- Ruddlesden-Popper Sr3Fe2O6 (space group I4/mmm), (101) surface, 3.7 Å film: AM05 (remark: not the ground state) magnetization M 0.9 μB per atom
- LiCu2TaSe4 (space group P-42m): DFT (PBEsol) formation energy per atom -0.6 eV atom⁻¹
- CuNi2In (space group Cmcm): TM DOS near E_F (about ±0.4 eV) 0.576 states/eV per atom
- YTaGe(100) surface (space group P4/nmm), 4.0 Å film: DFT (r2SCAN) average nearest-neighbour interatomic distance 2.728 Å, slab thickness between the outermost nuclei 2.064 Å, min. internuclear distance 2.681 Å
- TiGeO4(100) surface (space group I-4m2), 5.6 Å film: MACE-MPA-0 (machine-learned potential) surface energy σ 0.7 J/m2
- MgHfNi2Bi2 (space group I-42d): DFT (r2SCAN) mean atomic volume 20 A^3/atom
- Y3Sc2AlN6 (space group C2/m), neutral Sc antisite on the Y site (Sc_Y) (site 2 of 2), 36-atom cell, from the pure elements: r2SCAN+D3(BJ)-ATM formation energy -0.5 eV
- MgAl2O4 (space group Cmcm), Nb substituting for Mg, 1 in 10: evGW0@r2SCAN calculated widest DOS gap near the Fermi level E_F 4.888 eV, calculated ε(lowest unoccupied) − ε(highest occupied) 2.691 eV
- Pt2Te (space group P63/mmc), P substituting for Te, 1 in 8: HISS DOS near E_F (about ±0.4 eV) 0.310 states/eV per atom
- CeRuSi3 (space group I4mm): hybrid DFT (HSE06) calculated bandgap 0.0 eV; vs experiment: band gap 0 eV (a metal, no gap)
- CsTe2O6 (space group Fd-3m), neutral Te vacancy defect (Vac_Te), 36-atom cell: DFT (r2SCAN) DOS near E_F (about ±0.4 eV) 0.529 states/eV per atom
- Mg2SiO4 (space group Fddd), (001) surface, 8.1 Å film: DFT (PBEsol) ionisation energy 6.8 eV
- Sc4PS4(110) surface (space group I4/m), 17.3 Å film: DFT-LDA (remark: doubtful: it includes the strain energy of another functional's geometry) surface energy σ 1.3 J/m2
- Au3Sn2Sb2 (space group C2/m), Au-site Pd (Pd_Au) (7-fold site), 1 in 12: DFT-LDA (remark: doubtful: it includes the strain energy of another functional's geometry) ΔE_sub -0.7 eV
- HfSbSe4 (space group C2/m), 2D slab, 2 layers: HSE06+D3(BJ) DOS near E_F (about ±0.2 eV) 0.284 states/eV per atom
- BiSb3Se6 (space group Cm), Si substituting for Sb (site 3 of 3), 1 in 9: r2SCAN+rVV10 lattice constant a 6.993 Å, lattice parameter b 4.038 Å, lattice constant c 19.56 Å, average distance from the impurity site to the 6 nearest atoms 2.778 Å, relative change in mean atomic volume -1.042 %
- ordered In0.75Ga0.25P0.5Sb0.5 (space group Pm), neutral P vacancy defect (Vac_P) (next to 2 Ga and 2 In), 32-atom cell: DFT (r2SCAN) avg. 1NN radial relaxation around the defect (+ outward, − inward) -0.538 Å, greatest distance moved by any host atom 2.593 Å
- AlBP2 (space group Pmn21): r2SCAN+D3(BJ) formation energy per atom -0.4 eV atom⁻¹
- CuInS2(100) surface (space group Pnma), 6.4 Å film: HSE03+SOC calculated direct gap E_g,dir 2.065 eV; vs experiment: bulk CuInS2 (I-42d): band gap 1.5 eV (optical absorption and thermoreflectance)
- hexagonal Pd2Si: hybrid DFT (HSE06) bulk modulus B_0 197 GPa
- CaRuP (space group P4/nmm), (101) surface, 10.4 Å film: HSE12 (remark: doubtful: it includes the strain energy of another functional's geometry) surface energy σ 1.1 J/m2
- LiBSe2 (space group I-42d): rMS-RPBEl formation energy per atom -0.6 eV atom⁻¹
- PbVO3Cl (space group Pnma), neutral Pb self-interstitial (Pb_i), 48-atom cell: hybrid DFT (HSE06) (remark: doubtful) calculated widest DOS gap near the Fermi level E_F 2.361 eV; vs experiment: undoped PbVO3Cl (Pnma): band gap 2.25 eV (powder, diffuse reflectance)
- RbLi2InCl6 (space group R-3): vdW-DF-C09 (remark: doubtful: it includes the strain energy of another functional's geometry) formation energy per atom -1.8 eV atom⁻¹
- Pt3NiO8, neutral Ni antisite on the Pt site (Ni_Pt) in a sheet, 36-atom cell: HISS calculated widest DOS gap near the Fermi level E_F 2.664 eV, calculated ε(lowest unoccupied) − ε(highest occupied) 2.664 eV
- LaTi2Rh2 (space group I4/mmm), (100) surface, 4.3 Å film: AM05 (remark: doubtful) DOS near E_F (about ±0.2 eV) 1.437 states/eV per atom
- K2NaInP2 (space group C2/c), neutral H interstitial, 24-atom cell: hybrid DFT (HSE06) calculated widest DOS gap near the Fermi level E_F 1.717 eV, calculated ε(lowest unoccupied) − ε(highest occupied) 0.000 eV
- AlB2-type TaB2, Ta-site Nb (Nb_Ta), 1 in 8: LAK DOS near E_F (about ±0.4 eV) 0.308 states/eV per atom
- Mg2HfIn (space group P4/mmm), Zr substituting for Hf, 1 in 8: DFT (PBEsol) ΔE_sub -0.5 eV
- spinel Mg2VO4, vanadium-site Au (Au_V), 1 in 4: hybrid DFT (HSE06) maximum atom-resolved spin moment 0.688 μ_B
- Ca8PdAu5 (space group I-4), neutral Au vacancy (site 1 of 2), 28-atom cell, from the pure elements: DFT (PBEsol) formation energy 1.4 eV
- Pd2AgCuIn (space group R3m): DFT (r2SCAN) DOS near E_F (about ±0.4 eV) 0.457 states/eV per atom